vdW-DF2 predicts that AuCoS2 in C2/c (remark: doubtful: it includes the strain energy of another functional's geometry) has a formation energy of -0.26 eV per atom.
r2SCAN meta-GGA predicts that BaCaLi2Bi4 in Imma has a formation energy of -0.64 eV per atom.
rVV10 gives NbW2S3Te2Se in Cm a formation energy of -0.60 eV per atom.
PET-OMat-S (machine-learned potential) gives YGa2AlN4 in C2/m a formation energy of -0.68 eV per atom.
DFT (PBEsol) gives TiWO5 in Cm a formation energy of -2.52 eV per atom.
DFT (PBEsol) predicts that Y2Mn3CrSi4 in P-4m2 has a formation energy of -0.61 eV per atom.
RPA@r²SCAN gives cubic perovskite BaRuO3 in Pm-3m a formation energy of -1.91 eV per atom.
MACE-MPA-0 (machine-learned potential) predicts that Mg2TiO4 in P4322 has a formation energy of -3.04 eV per atom. Measurements on Mg2TiO4 (alloy, Fd-3m) find a formation enthalpy of -2163 kJ/mol (298 K, quoted from thermochemical tables).
r2SCAN meta-GGA predicts that Ir2Bi5O12 in C2/m (remark: doubtful: it includes the strain energy of another functional's geometry) has a formation energy of -1.11 eV per atom.
DFT-LDA predicts that ScCrFe2C in P4/mmm has a formation energy of -0.19 eV per atom.
DFT (PBEsol) gives In6O in R-3m a formation energy of -0.12 eV per atom.
DFT (PBEsol) gives Cs3Ag3P2 in R-3m a formation energy of -0.33 eV per atom.
rSCAN gives NbIr3 in P63/mmc (remark: doubtful: it includes the strain energy of another functional's geometry) a formation energy of -0.65 eV per atom.
SevenNet-l3i5 (machine-learned potential) gives Li3AcSb2 in P-3m1 a formation energy of -0.82 eV per atom.
WC predicts that BaLaPt4 in F-43m has a formation energy of -0.91 eV per atom.
r²SCAN+rVV10 predicts that Nb2Pt2Se5Te3 in P3m1 has a formation energy of -0.55 eV per atom.